Simulation summary

r²SCAN gives AuHf4H4 [P-4m2] (no spin) a computed band gap of 0.00 eV.
r²SCAN gives MoHf5N6 (10-1) [C2/m] a work function of 2.22 eV.
r²SCAN gives Pt5Pd3Ni2 [P4/mmm] a shear modulus of 79 GPa and a Young's modulus of 213 GPa.
r2SCAN+U predicts that V7Ti16SiO40 [P-1] has a density of 4.39 g/cm³ and an energy above competing phases of 34 meV/atom.
PBEsol predicts that PbHg2Ti10B16 [P3m1] has a mean surface energy of the equilibrium shape of 1.34 J/m², a share of the equilibrium shape on its main form of face of 71 %, a flatness of the equilibrium shape of 5.08 and an elongation of the equilibrium shape of 1.
r2SCAN+rVV10 predicts that AlBiS3 [P21/m] has a formation energy of -0.80 eV/atom.
an estimate of Ce³⁺'s light (PBEsol ΔSCF and a learned potential's force constants) gives CsSrBr3 [Pnma] an estimated Stokes shift of Ce³⁺ of 0.16 eV and an estimated width of each of Ce³⁺'s two emission bands at 300 K of 154 meV.
r2SCAN+rVV10 predicts that NaAc5Se8 [I-4] has an elongation of the equilibrium shape of 1.08, a flatness of the equilibrium shape of 1, a share of the equilibrium shape on its main form of face of 23 %, a mean surface energy of the equilibrium shape of 0.78 J/m², a formation energy of a 5 nm particle of -2.127 eV per atom and a sphericity of the equilibrium shape of 0.96.